- Al$_2$CuNi (P4/mmm): MACE-MPA-0 (machine-learned potential) volume 12.5 Å³ per atom
- potassium hexafluorosilicate, (110) slab, about 12 Å thick: HSE06 calculated smallest direct gap 8.733 eV
- ordered Hf$_{0.25}$Ti$_{0.75}$O$_2$ (P3m1): PBE lattice constant a 6.035 Å, lattice constant c 9.876 Å, density 2.399 g/cm³, mean distance to the nearest neighbour 1.824 Å, mean distance from Ti to its 4 nearest neighbours 1.820 Å
- K2TiF6 (P-3m1), (10-10) surface, 4.9 Å film: PBEsol surface energy 0.22 J/m²
- wurtzite cadmium sulfide, point defect Se$_{\mathrm{S}}$, 1 in 18: PBEsol lattice constant a 4.134 Å, lattice constant c 6.727 Å, mean distance from the doped site to its 4 nearest neighbours 2.613 Å, change in volume per atom 0.736 %
- Al2PSb (Cm), (010) surface, 6.2 Å film: HSE06@PBE (remark: doubtful: the step to a band edge, which was taken from another method's bands, may not hold here) ionization energy 5.62 eV
- rock salt hafnium nitride: r²SCAN+SOC density of states within about 0.4 eV of the Fermi level 0.283 states/eV per atom
- Mo2STe3 (P-3m1), In substituting for Mo (next to 6 Te), 1 in 12: LDA (remark: doubtful) net spin moment of the cell 0.001 μB, largest spin moment on one atom 0.000 μB
- ClCs$_2$F (R$\bar{3}$m), point defect Ba$_{\mathrm{Cs}}$, under -1.2% of biaxial strain in the (0001) plane (on the ordered crystal's own axes), 1 in 14: PBEsol lattice constant a 4.427 Å, lattice constant c 22.67 Å, mean distance from the doped site to its 6 nearest neighbours 2.845 Å, change in volume per atom -0.665 %
- HfZrO4 (I41/a), (110) surface, 3.6 Å film: PBEsol surface energy 0.99 J/m²
- thenardite-type silver sulfate, (010) surface, 11.3 Å film: LDA electron affinity 5.11 eV
- nickel oxide (R$\bar{3}$m), point defect Cl$_{\mathrm{O}}$, 1 in 14: PBEsol (remark: doubtful) net spin moment of the cell 0.000 μB, largest spin moment on one atom 1.259 μB
- FeCoNi (I4mm): MEAM (force field) elastic constant C44 84.79 GPa
- boron phosphide (P6$_3$/mmc), two-dimensional structure, 3 layers: HSE06 calculated smallest direct gap 0.562 eV; vs lab value: BP (F-43m): smallest direct gap = 4.25 eV (film, photo- and electroreflectance)
- TaWN2 (Imm2): r2SCAN density of states within about 0.2 eV of the Fermi level 0.355 states/eV per atom
- RbNa3F4 (Pm-3m): PBEsol bulk modulus 39 GPa